Simulation summary

Fe2CoNi (I4/mmm) / EAM (force field) / bulk elastic modulus: 140 GPa
AlBaHSi (P3m1, trigonal), +0.5% biaxial strain in the (0001) plane / revPBE / average electron effective mass: 0.28 m₀
ordered Al₀.₅In₀.₅GaS₃ (R3, rhombohedral), +3.6% shear strain between [0001] and [1-100] / DFT (PBEsol) / average electron effective mass: 0.11 m₀
BiCu₆In (Pmm2, orthorhombic) / PET-OMat-S (machine-learned potential) / atomic volume: 15 Å³ per atom
Au2PbP2 (Cmcm), -1.5% biaxial strain in the (001) plane / PET-OMAD-S (machine-learned potential) / atomic volume: 20 Å³ per atom [observed: unstrained Au2PbP2 (Cmcm): volume = 20.64 Å³/atom (diffraction)]
BaO₆SnSrZr (P4₂/mmc, tetragonal) / DFT (PBEsol) / atomic volume: 14 Å³ per atom
ordered InP₀.₅Sb₀.₅ (P-4m2, tetragonal) / r2SCAN meta-GGA (remark: doubtful: the gap is so narrow that the bands may be crossed or inverted) / theoretical smallest direct gap: 0.065 eV
GeNdSi (Imma, orthorhombic), -1.5% biaxial strain in the (001) plane / DFT (PBE) / cell parameter a: 4.074 angstrom / b: 4.220 angstrom / lattice constant c: 15.09 angstrom / density: 6.273 g cm⁻³ / average nearest-neighbor distance ⟨dNN⟩: 2.669 angstrom / shortest center-to-vertex distance in the Si coordination polyhedron: 2.357 angstrom
T′-La₄Ni₃O₈, -1% biaxial strain in the (001) plane / DFT (PBE) / magnetic moment: 0.1 μB per atom
PtSi (P2₁3, cubic) / vdW-DF-cx / N(E) within ~0.2 eV of EF: 0.250 states/eV per atom
WZ AsGa / DFT (PBEsol) / cell parameter a: 3.994 angstrom / lattice constant c: 6.581 angstrom / density: 5.284 g cm⁻³ / average nearest-neighbor distance ⟨dNN⟩: 2.450 angstrom [observed: a = 3.989, c = 6.564 Å (powder); AsGa (F-43m): density = 5.31 g/cm³ (crystalline)]
Mg₂O₈Pt₃ (P6₃mc, hexagonal) / DFT (PBEsol) / bulk elastic modulus: 138 GPa
AgAl3 (P4/mmm) / DFT (PBE) (remark: doubtful) / mean magnitude of the group velocity on the Fermi surface: 9.149 10⁵ m/s
AlIr₂Ti (P4/mmm, tetragonal) / DFT (PBE) / N(E) within ~0.2 eV of EF: 0.400 states/eV per atom / mean magnitude of the group velocity on the Fermi surface: 4.967 10⁵ m/s / isotropic shear modulus μ (Hill approximation): 106.5 GPa / Hill Young's modulus EH: 276.7 GPa / C11: 350.7 GPa / C12: 180.2 GPa
Ba2LaTaO6 (C2/m) / r2SCAN meta-GGA / theoretical smallest direct gap: 4.322 eV
NbMo3Se8 (Pmm2), +3% uniaxial strain along [001], other dimensions held / GFN1-xTB (tight binding) (remark: doubtful: it relaxed to a cell whose proportions differ from the given one's by over 8%) / N(E) within ~0.4 eV of EF: 0.328 states/eV per atom / total energy per atom referenced to zero strain: 6.378 meV per atom / uniaxial stress (+ tensile, − compressive): 3.345 GPa
fcc Ni, spins ferromagnetic / DFT (PBE) / atomic volume: 11 Å³ per atom [observed: Ni (Fm-3m): volume = 10.94 Å³/atom (293 K, diffraction)]
ordered Ga₀.₅Al₀.₅N (P3m1, trigonal) / DFT-LDA / formation energy: -1.3 eV per atom
Bi₂O₉Si₃ (P6₃/m, hexagonal) / PBE+D3 / formation energy: -2.2 eV per atom
anatase (O₂Ti), -3% biaxial strain in the (110) plane, other dimensions held / HSE06 hybrid DFT / theoretical VBM–CBM gap: 3.6 eV [observed: unstrained O2Ti (anatase, I41/amd): band gap = 3.2 eV (bulk value)]
Au₂CoRh (C2/m, monoclinic) / DFT (PBE) (remark: doubtful: it includes the strain energy of another functional's geometry) / formation energy: 0.3 eV per atom
AuBNBr (P3m1) / r2SCAN meta-GGA / theoretical VBM–CBM gap: 0.0 eV
InAl2Sb3 (P3m1) / PBE+D3 / atomic volume: 31 Å³ per atom
AgO4I (I-42m), +0.5% biaxial strain in the (001) plane / PBE+D3(BJ) / lowest q = 0 optical phonon frequency ν_opt (minus sign if imaginary): 77.26 cm⁻¹